When CoNiSi in Pnma is calculated with the RPA on formation and cohesion (on r2SCAN's orbitals), the RPA atomization energy per atom is 4.64 eV atom⁻¹.
We ran the RPA on formation and cohesion (on r2SCAN's orbitals) on SrPdSb in P-6m2 and found that its RPA atomization energy per atom is 3.58 eV atom⁻¹ and its formation energy in the random phase approximation is -0.96 eV atom⁻¹.
When Sr2CaAsN in Imma is calculated with the RPA on formation and cohesion (on r2SCAN's orbitals), the RPA atomization energy per atom is 3.53 eV atom⁻¹ and the formation energy in the random phase approximation is -1.09 eV atom⁻¹.
We ran the RPA on formation and cohesion (on r2SCAN's orbitals) on Ca4AsBr5 in C2/m and found that its RPA atomization energy per atom is 3.59 eV atom⁻¹.
When Ti2PbC in P63/mmc is calculated with the RPA on formation and cohesion (on r2SCAN's orbitals), the RPA atomization energy per atom is 5.46 eV atom⁻¹.
We ran the RPA on formation and cohesion (on r2SCAN's orbitals) on ScFeAl in Amm2 and found that its RPA atomization energy per atom is 4.17 eV atom⁻¹ and its formation energy in the random phase approximation is -0.382 eV atom⁻¹.
We ran the RPA on formation and cohesion (on r2SCAN's orbitals) on CaTiAs2 in R-3m and found that its RPA atomization energy per atom is 3.99 eV atom⁻¹.
We ran the RPA on formation and cohesion (on r2SCAN's orbitals) on SbSe2 in C2/m and found that its RPA atomization energy per atom is 2.72 eV atom⁻¹ and its formation energy in the random phase approximation is -0.23 eV atom⁻¹.
When NaTlBi2 in P4/mmm is calculated with the RPA on formation and cohesion (on r2SCAN's orbitals), the RPA atomization energy per atom is 2.27 eV atom⁻¹ and the formation energy in the random phase approximation is -0.20 eV atom⁻¹.
We ran the RPA on formation and cohesion (on r2SCAN's orbitals) on Ti3NbC4 in Cmmm and found that its RPA atomization energy per atom is 7.03 eV atom⁻¹.
We ran the RPA on formation and cohesion (on r2SCAN's orbitals) on monoclinic strontium monoaluminate and found that its RPA atomization energy per atom is 5.93 eV atom⁻¹ and its formation energy in the random phase approximation is -3.39 eV atom⁻¹. Experiment gives SrAl2O4 (P21) a formation enthalpy of -2325 kJ/mol (298 K, Barin's thermochemical tables).
We ran the RPA on formation and cohesion (on r2SCAN's orbitals) on indium trifluoride in R-3c and found that its RPA atomization energy per atom is 3.85 eV atom⁻¹. Experimentally, it has a cohesive energy of 4.31 eV per atom (heats of formation).
We ran the RPA on formation and cohesion (on r2SCAN's orbitals) on Ni3Ga in Pm-3m and found that its RPA atomization energy per atom is 4.20 eV atom⁻¹ and its formation energy in the random phase approximation is -0.323 eV atom⁻¹.
We ran the RPA on formation and cohesion (on r2SCAN's orbitals) on Sr2Cu6P5 in I4/mmm and found that its RPA atomization energy per atom is 3.53 eV atom⁻¹ and its formation energy in the random phase approximation is -0.508 eV atom⁻¹.
When Sr2OI2 in Ibam is calculated with the RPA on formation and cohesion (on r2SCAN's orbitals), the RPA atomization energy per atom is 4.00 eV atom⁻¹ and the formation energy in the random phase approximation is -2.42 eV atom⁻¹.
When Ba3Ta4O12 in Im-3m is calculated with the RPA on formation and cohesion (on r2SCAN's orbitals), the RPA atomization energy per atom is 6.68 eV atom⁻¹ and the formation energy in the random phase approximation is -3.15 eV atom⁻¹.
We ran the RPA on formation and cohesion (on r2SCAN's orbitals) on Cd2TiO4 in Fd-3m and found that its RPA atomization energy per atom is 4.41 eV atom⁻¹.
When Ba2CaP2 in P21/c is calculated with the RPA on formation and cohesion (on r2SCAN's orbitals), the RPA atomization energy per atom is 3.61 eV atom⁻¹ and the formation energy in the random phase approximation is -1.24 eV atom⁻¹.
When diantimony pentaselenide in Fdd2 is calculated with the RPA on formation and cohesion (on r2SCAN's orbitals), the RPA atomization energy per atom is 2.61 eV atom⁻¹ and the formation energy in the random phase approximation is -0.14 eV atom⁻¹.
We ran the RPA on formation and cohesion (on r2SCAN's orbitals) on Ba2CaWO6 in I4/m and found that its RPA atomization energy per atom is 5.87 eV atom⁻¹ and its formation energy in the random phase approximation is -3.04 eV atom⁻¹.
We ran the RPA on formation and cohesion (on r2SCAN's orbitals) on Sc3SnB in Pm-3m and found that its RPA atomization energy per atom is 4.80 eV atom⁻¹.
When chalcopyrite BeGeP2 is calculated with the RPA on formation and cohesion (on r2SCAN's orbitals), the RPA atomization energy per atom is 3.82 eV atom⁻¹ and the formation energy in the random phase approximation is -0.39 eV atom⁻¹.
When TiTaRu2 in Fm-3m is calculated with the RPA on formation and cohesion (on r2SCAN's orbitals), the RPA atomization energy per atom is 7.00 eV atom⁻¹.
We ran the RPA on formation and cohesion (on r2SCAN's orbitals) on Li2B2O4(OH)4 in P21/c and found that its RPA atomization energy per atom is 4.30 eV atom⁻¹ and its formation energy in the random phase approximation is -1.613 eV atom⁻¹.